Computed values

formula, symmetry, system, functional, remark, result, experiment
ordered Ge₀.₂₅Sn₀.₂₅Si₀.₅O₂, "P2/m, monoclinic", -, optB86b-vdW, -, CBM effective mass 0.30 m0, -
FeAl, Pm-3m, "(110) surface, 4.0 Å film", GGA-PBEsol, -, E_surf 2.02 J m-2, -
corundum-type Ga₂O₃, -, "(0001) surface, 4.5 Å slab", GGA-PBEsol, -, ionization energy 6.21 eV, -
ZrVSi₂, "Pmn2₁, orthorhombic", -, PET-OMat-S (machine-learned potential), -, average volume per atom 15.5 Å^3/atom, -
BiSbSe₃, "R3m, rhombohedral", "freestanding sheet, 1-layer slab", PBE+D3, -, theoretical E_gap 0.72 eV, -
L10 CoPt, "P4/mmm, tetragonal", "neutral Co vacancy defect (Vac_Co), 32-atom host supercell", GGA-PBEsol, -, electronic density of states near the Fermi level (within about 0.4 eV) 1.139 states/eV per atom; spin polarization near the Fermi level -57.56 %; maximum local spin moment 2.043 μB, -
Ge, "Ia3̄, cubic", "(110) surface, 9.8 Å film with H-terminated surfaces", PET-OMat-S (machine-learned potential), -, surface energy referenced to the bulk and molecular H₂ 0.339 J m-2, -
thenardite (Na₂SO₄), "Fddd, orthorhombic", -, LDA, -, average volume per atom 11.9 Å^3/atom, volume = 12.67 Å³/atom (diffraction)
MgF₂, "Imma, orthorhombic", "neutral F self-interstitial (Fᵢ), 24-atom host supercell", GGA-PBE, -, total spin magnetic moment of the cell 1 μB; maximum local spin moment 0.449 μB, -
NbAsP, C2/m, "O substituting for P, 1 in 12", GGA-PBE, -, electronic density of states near the Fermi level (within about 0.4 eV) 0.203 states/eV per atom, -
Co₂NiPtSi₈, "I4/mmm, tetragonal", -, GGA-PBEsol, -, formation energy referenced to the P4/mmm phases of CoNiSi₄ and CoPtSi₄ 10.78 meV/atom, -
WMn, "Cmmm, orthorhombic", "(010) surface, 6.4 Å slab", PET-OMat-S (machine-learned potential), -, E_surf 2.83 J m-2, -
Co, I4/mmm, "neutral Co vacancy, under +2.4% of biaxial strain in the (001) plane, 27-atom cell, from the pure elements", SevenNet-0 (machine-learned potential), -, ΔEf 0.99 eV, Co (P63/mmc): vacancy formation energy = 1.34 eV (positron angular correlation)
β-InSe, P63/mmc, "sheet, 2 layers", r²SCAN+D3(BJ)-ATM, -, CBM effective mass 0.17 m0, -
FeCoPtNi₉, "P3m1, trigonal", -, LAK, doubtful: it includes the strain energy of another functional's geometry, formation enthalpy -0.07 eV atom⁻¹, -
ZrTiO4, Pnc2, "neutral Ti-on-Zr antisite, 24-atom cell, from the pure elements", GGA-PBE, -, ΔEf 1.35 eV, -
BiSi2NbO8, I-4m2, "V substituting for Si (site 1 of 2), 1 in 6", GGA-PBE, -, length of lattice vector a 6.928 Å; lattice parameter c 6.050 Å; mean dopant-site bond length (CN = 4) 1.746 Å; volume change per atom 1.993 %, -
Co₂C, "Pnnm, orthorhombic", "(100) surface, 6.5 Å slab", WC, -, WF 4.45 eV, -
Zn₂GeS₄, "I4̄2m, tetragonal", "(101) surface, 4.7 Å slab", LDA, -, ionization energy 6.49 eV, -
NbWS₄, "Pmmn, orthorhombic", "neutral W antisite on the Nb site (W_Nb), 24-atom host supercell", PBE+D3(BJ), doubtful, electronic density of states near the Fermi level (within about 0.4 eV) 0.338 states/eV per atom, -
CoNiSi₄, "C2/m, monoclinic", -, r²SCAN, -, average volume per atom 12.6 Å^3/atom, -
AlB₂N₃, "Cm, monoclinic", "(010) surface, 4.0 Å slab", LDA, -, theoretical minimum direct energy gap 1.156 eV, -
vacancy-ordered double perovskite Rb₂PtI₆, -, -, r²SCAN, -, isotropic aggregate VP 1.976 km/s; aggregate shear-wave velocity VS 1.076 km/s; elastic Debye temperature θD 103.8 K, -
RuCuAl₄, "P4/nmm, tetragonal", "(100) surface, 10.3 Å slab", WC, doubtful: it includes the strain energy of another functional's geometry, E_surf 1.59 J m-2, -